In2Al3As4Sb in R3m, -0.8% uniaxial strain along [11-20] by DFT (PBEsol) → calculated smallest direct gap 0.248 eV
TiN by rev-vdW-DF2 → density of states within about 0.2 eV of the Fermi level 0.423 states/eV per atom, mean Fermi velocity 6.997 10⁵ m/s
cubic K3Sb in Fm-3m, at 3 GPa by PET-OMAD-S (machine-learned potential) → volume 31.4 Å³/atom; vs measured: K3Sb (Fm-3m) at ambient pressure: volume 38.29 Å³/atom (diffraction)
ordered Hf0.25Ti0.75N in C2/m, No. 12, +2.4% biaxial strain parallel to (100) by DFT (PBEsol) → longest distance from Hf to its first shell of neighbours 2.296 Å, strain normal to the (100) plane -1.706 %
ordered CdS0.75Te0.25 in P3m1, No. 156, (0001) plane strained biaxially by -3.6%, remaining dimensions unchanged by PBEsol0 → calculated smallest direct gap 0.988 eV
WTiS2Se2 in P-6m2 by PBE+D3(BJ) → formation energy -0.92 eV/atom
MnS in R-3m, No. 166 by DFT-LDA → largest spin moment on one atom 4.370 μB; vs measured: MnS (α, Fm-3m): ordered moment 5 μB (for Mn, 4.2 K)
Ti5Hf2N7 in C2/m, No. 12, C2/m-ordered, unlike-pair fraction 52% by DFT (PBE) → volume 10.3 Å³/atom
chalcopyrite InLiTe2 by DFT (PBEsol) → calculated band gap 1.47 eV; vs measured: band gap 1.46 eV (chalcopyrite)
Nb2CN in C2/m, No. 12, uniaxially strained by +4.5% along [100] by DFT (PBE) → density of states within about 0.4 eV of the Fermi level 0.364 states/eV per atom, energy relative to the unstrained cell 27.48 meV/atom, uniaxial stress, positive in tension 16.10 GPa
Ba3Zr2SnO9 in P4/mmm by r2SCAN meta-GGA → calculated smallest direct gap 3.626 eV
ordered Na1.5Li1.5P in Pmmm, No. 47 by MACE-MPA-0 (machine-learned potential) (remark: without LO-TO splitting) → highest zone-center phonon frequency 410 cm-1
hcp Ag in P63/mmc by DFT (PBE) (remark: without LO-TO splitting) → highest zone-center phonon frequency 155 cm-1
Fe2Co2PtNi3 in P4mm by EAM (force field) → elastic constant C44 101.7 GPa
TaNi3Cu3Ga in Pmmm, -2.4% uniaxial strain along [100] by DFT (PBE) → density of states within about 0.2 eV of the Fermi level 1.080 states/eV per atom, energy relative to the unstrained cell 1.403 meV/atom, uniaxial stress, positive in tension -1.079 GPa
Hf5N5O2 in C2/m, No. 12 by DFT-LDA (remark: doubtful: it includes the strain energy of another functional's geometry) → formation energy -2.47 eV/atom
Co3BAsO7 in Cm by PBE+U → lattice constant a 9.929 Å, lattice constant b 13.20 Å, lattice constant c 4.986 Å, β of the conventional cell 119.5 °
HfSrO3 in R3m, No. 160, at 10 GPa by RPBE → volume 13.9 Å³/atom
SnSi5C6 in P3m1, No. 156 by GFN1-xTB (tight binding) → bulk modulus 201 GPa
ZrO2 in I4_1/amd, No. 141, lattice parameters set to NbO2 values by HSE06 hybrid DFT → calculated smallest direct gap 5.242 eV; vs measured: unstrained ZrO2 (monoclinic, P21/c): smallest direct gap 5.3 eV (electron energy loss spectroscopy)
ordered Zr0.5Ti0.5Nb2N3 in C2, No. 5, at 6 GPa by DFT (PBEsol) → volume 10.3 Å³/atom
ordered Sn0.25Si0.75 in R3m, No. 160, -0.75% biaxial strain parallel to (0001) by GFN1-xTB (tight binding) → energy relative to the unstrained cell 1.198 meV/atom, mean in-plane stress, positive in tension -1.022 GPa
ordered CdS0.5Te0.5 in R3m, No. 160 by MACE-MPA-0 (machine-learned potential) → volume 31.3 Å³/atom
Co4Cr7VAs12 in Pm, No. 6 by DFT (PBE) → formation energy -0.23 eV/atom